formula & symmetry & case & method & remark & result & observed \\
\hline
ordered In$_{0.4}$Ga$_{0.6}$As & I$\bar{4}$m2 & - & r2SCAN meta-GGA & - & enthalpy of formation -0.41 eV atom⁻¹ & - \\
Tl$_{3}$AsSe$_{3}$ & R3m & under an applied pressure of 1.5 GPa & PET-MAD-S 1.6 (machine-learned potential) & - & average volume per atom 28.3 Å³ per atom & Tl3AsSe3 (R3m) at ambient pressure: volume 28.50 Å³/atom (diffraction) \\
stannite Cu$_{2}$HgGeS$_{4}$ & - & under biaxial strain of +1% in the (110) plane, other dimensions fixed & PBE0 & - & computed lowest direct band-gap energy E$_{dir}$ 1.719 eV & unstrained Cu2HgGeS4 (high-temperature orthorhombic, Pmn21): band gap 1.6 eV \\
Nb$_{2}$W$_{3}$Mo$_{4}$ & P$\bar{3}$m1 & - & HSE06 hybrid DFT & - & DOS within ~0.2 eV of E$_{F}$ 0.310 states/eV per atom & - \\
ordered Sn$_{0.25}$Si$_{0.75}$ & Pmm2 & - & HISS & - & average volume per atom 23.0 Å³ per atom & - \\
ordered In$_{0.375}$Ga$_{0.625}$Se$_{0.625}$S$_{0.375}$ & P3m1 & under an applied pressure of 4 GPa & PET-MAD-S 1.6+D3(BJ) (machine-learned potential) & without LO-TO splitting & top zone-centre optical mode 341 1/cm & - \\
Zn$_{4}$GeSe$_{5}$ & I4 & - & vdW-DF2 & - & enthalpy of formation -0.46 eV atom⁻¹ & - \\
Pb$_{4}$CdSnS$_{6}$ & P$\bar{3}$m1 & - & DFT (PBEsol) & - & polycrystalline shear modulus in the Voigt-Reuss-Hill approximation 28.24 GPa; VRH Young's modulus 73.82 GPa; stiffness matrix element C11 96.76 GPa; stiffness matrix element C12 45.06 GPa; stiffness matrix element C13 49.65 GPa & - \\
Zn$_{2}$ZrO$_{4}$ & Pbam & - & r2SCAN meta-GGA & - & m$_{h}$* (harmonic average over directions) 1.532 m_0 & - \\
Sn$_{4}$RuP$_{4}$ & P1 & - & r2SCAN meta-GGA & - & average volume per atom 22.1 Å³ per atom & - \\
Sc$_{4}$Si$_{3}$ & I$\bar{4}$3d & - & DFT-LDA & - & DOS within ~0.4 eV of E$_{F}$ 0.547 states/eV per atom & - \\
LaScSi & P4/nmm & - & HSE06 hybrid DFT & - & computed VBM–CBM gap 0.00 eV & - \\
AgBS$_{2}$ & C2/c & (001) plane strained biaxially by -1% & rVV10 & - & E(ε) − E(0) 1.114 meV atom⁻¹; average in-plane normal stress (+ tensile, − compressive) -0.911 GPa & - \\
ZnPb3S3Se & R3m & - & HISS & doubtful: it relaxed to a cell whose proportions differ from the given one's by over 8% & average volume per atom 25.7 Å³ per atom & - \\
ScSbS & P4/nmm & - & r2SCAN meta-GGA & - & DOS within ~0.2 eV of E$_{F}$ 0.389 states/eV per atom; directionally averaged bare plasma frequency 5.279 eV; intraband plasma frequency ω$_{p}$ (E ∥ ab) 6.415 eV; ω$_{p}$ ∥ c 1.151 eV; (ρλ)_avg over directions 14.94 10⁻¹⁶ Ω m²; ab-plane ρ × λ 10.20 10⁻¹⁶ Ω m² & - \\
GeBi2Se4 & R-3m & at 1.5 GPa & r2SCAN+rVV10 & - & average volume per atom 26.1 Å³ per atom & - \\
ordered InAs$_{0.8}$Sb$_{0.2}$ & I$\bar{4}$m2 & - & HSE06 hybrid DFT & doubtful: the gap is so narrow that the bands may be inverted & m$_{h}$* (harmonic average over directions) 0.042 m_0 & - \\
GaAl$_{2}$N$_{3}$ & Imm2 & under an applied pressure of 12 GPa & PET-MAD-S 1.6 (machine-learned potential) & - & orientation-averaged phonon thermal conductivity at 300 K 142.6 W m⁻¹ K⁻¹; directionally averaged lattice thermal conductivity at 300 K without isotope scattering 151.6 W m⁻¹ K⁻¹ & - \\
Fe$_{2}$CrCSn & P4/mmm & -3% strain applied along the [001] axis & mBEEF & - & DOS within ~0.2 eV of E$_{F}$ 0.759 states/eV per atom; spin polarisation of the electronic states near the Fermi level -29.01 %; max. atomic spin moment m$_{s}$ 2.035 Bohr magnetons; E(ε) − E(0) 6.087 meV atom⁻¹; uniaxial stress (+ tensile, − compressive) -2.326 GPa & - \\
Ga$_{3}$BP$_{4}$ & P$\bar{4}$m2 & (001) plane strained biaxially by +0.75% & GW (G₀W₀@HSE06) & - & computed lowest direct band-gap energy E$_{dir}$ 1.671 eV & - \\
Ba$_{2}$SbZnN & P4/mmm & - & SevenNet-l3i5 (machine-learned potential) & without LO-TO splitting & top zone-centre optical mode 300 1/cm & - \\
ordered Mg$_{0.25}$Hg$_{0.25}$Zn$_{0.5}$Se & P$\bar{4}$m2 & under biaxial strain of -4.5% in the (001) plane, other dimensions fixed & WC & - & E(ε) − E(0) 44.67 meV atom⁻¹; average in-plane normal stress (+ tensile, − compressive) -7.037 GPa & - \\
Mo2Si & P-62m & - & OFR2 & - & average volume per atom 14.4 Å³ per atom & - \\
BaMgTe$_{2}$ & R$\bar{3}$m & - & PET-OMAD-S (machine-learned potential) & without LO-TO splitting & top zone-centre optical mode 202 1/cm & - \\
Mg$_{6}$Al$_{2}$N & Fm$\bar{3}$m & - & WC & - & DOS within ~0.2 eV of E$_{F}$ 0.445 states/eV per atom & - \\
Pt3Au6ZnHg2 & Cmm2 & -1% biaxial strain in the (100) plane & PET-OMat-S (machine-learned potential) & - & E(ε) − E(0) 0.950 meV atom⁻¹; average in-plane normal stress (+ tensile, − compressive) -0.888 GPa & - \\
CaF$_{2}$ & Pnma & - & DFT (PBEsol) & - & enthalpy of formation -3.93 eV atom⁻¹ & CaF2 (Fm-3m): formation enthalpy -290.3 kcal/mol, or -4.196 eV/atom \\
WNi6Zn & P4/mmm & - & DFT-LDA & - & DOS within ~0.2 eV of E$_{F}$ 0.274 states/eV per atom & - \\
CaAgZnAl2 & Imm2 & - & PET-MAD-S 1.6 (machine-learned potential) & - & B$_{0}$ 63 GPa & - \\
Ag2LaAs2 & P-3m1 & - & HSE06 hybrid DFT & - & computed VBM–CBM gap 0.00 eV & - \\
Be2HgSSe2 & Cmc21 & - & M05 & - & computed lowest direct band-gap energy E$_{dir}$ 3.974 eV & - \\
Ba2CaNbO6 & C2/m & -1.5% uniaxial strain along [100] & HISS & - & DOS within ~0.2 eV of E$_{F}$ 0.609 states/eV per atom; E(ε) − E(0) 0.008 meV atom⁻¹; uniaxial stress (+ tensile, − compressive) -0.654 GPa & - \\